Calculated properties

Calculations on a freestanding sheet of Cd2MgZnCl8 with DFT-LDA yield an ionisation energy of 8.20 eV. With GGA-PBE, we obtain for the (11-20) surface of Ge2STe (R3m) (4.0 Å film) an ionisation energy of 4.89 eV. With DFT-LDA, we obtain for a (0001) film of Si3N4 (about 7 Å thick, with P for the outermost N) an ionisation energy of 6.11 eV. When the (001) surface of TiO2 (P42/mnm) is measured, the ionisation energy is 7.36 eV (single crystal, (001) face, photoelectron spectroscopy). Calculations on the (001) surface of rutile TiO2 (P42/mnm) (7.4 Å film) with r²SCAN yield an ionisation energy of 5.95 eV. Calculations on the (010) surface of Al4P3As (Cm) (5.9 Å film) with PW91 yield an ionisation energy of 5.39 eV. With GGA-PBE, we obtain for a (010)-oriented SiSn surface (Imm2) (3.7 Å film, hydrogen-capped) an ionisation energy of 5.05 eV. Calculations on the (010) surface of Mg2Zn3Te5 (R3m) (8.7 Å film) with HSE06+D3(BJ)-ATM yield an ionisation energy of 6.04 eV. Calculations on a film with its surfaces parallel to the (0001) planes of lithium bismuthide (about 8 Å thick, with Na for the outermost Li) with PBEsol+D3(BJ) yield an ionisation energy of 1.97 eV. With GGA-PBEsol, we obtain for a sheet of InSbTe3 (remark: doubtful) an ionisation energy of 4.84 eV. Calculations on a freestanding sheet of antimony telluride (R-3m) (3 layers) with HSE yield an ionisation energy of 4.72 eV. Calculations on a freestanding sheet of Mo2SSe3 (Pmn21) (1 layer) with HSE06@PBE (remark: doubtful) yield an ionisation energy of 5.71 eV. With revPBE, we obtain for a (001)-oriented TiGe2O6 surface (C2) (5.8 Å film) an ionisation energy of 7.07 eV. Calculations on a (11-20)-oriented InGaAlP3 surface (P3m1) (7.9 Å film) with GGA-PBE yield an ionisation energy of 5.38 eV. Calculations on a (11-20)-oriented ilmenite-type lithium tantalate surface (5.3 Å film) with AM05 yield an ionisation energy of 6.95 eV. Calculations on a (110)-oriented NbNO surface (I41md) (7.0 Å film) with GGA-PBE yield an ionisation energy of 6.30 eV. Calculations on a (10-10)-oriented wurtzite copper(I) chloride surface (P63mc) (9.9 Å film) with GGA-PBE (remark: doubtful: the cells may differ in a second way, such as a distortion that only some of them made, so their differences needn't come from the stated change) yield an ionisation energy of 5.44 eV. Calculations on a sheet of Bi4S3Te3 (Cm) (1 layer) with r²SCAN+rVV10 (remark: doubtful) yield an ionisation energy of 5.58 eV. With GGA-PBEsol, we obtain for a selenium atom occupying a bromine lattice site (Se_Br) in a sheet of LiO4Br (1 in 4) an ionisation energy of 8.38 eV. With GGA-PBEsol, we obtain for a (11-20)-oriented In2GaSb3 surface (P3m1) (6.8 Å film) an ionisation energy of 4.62 eV. With r²SCAN, we obtain for a freestanding sheet of MoSTe (P-3m1) (2 layers) an ionisation energy of 6.08 eV. With GGA-PBEsol, we obtain for the (11-20) surface of In2Al3Sb5 (R3m) (4.5 Å film) an ionisation energy of 5.03 eV. With GGA-PBE, we obtain for a (010)-oriented SnSi2CGe2 surface (Cm) (7.4 Å film) an ionisation energy of 4.55 eV. With GGA-PBE, we obtain for the (100) surface of LiZnPS4 (I-4) (8.6 Å film) an ionisation energy of 6.04 eV. As measured, BaO (Fm-3m) has an ionisation energy of 5 eV (photoemission threshold). Calculations on the (110) surface of rock-salt BaO (Fm-3m) (11.9 Å film) with GGA-PBE yield an ionisation energy of 2.68 eV.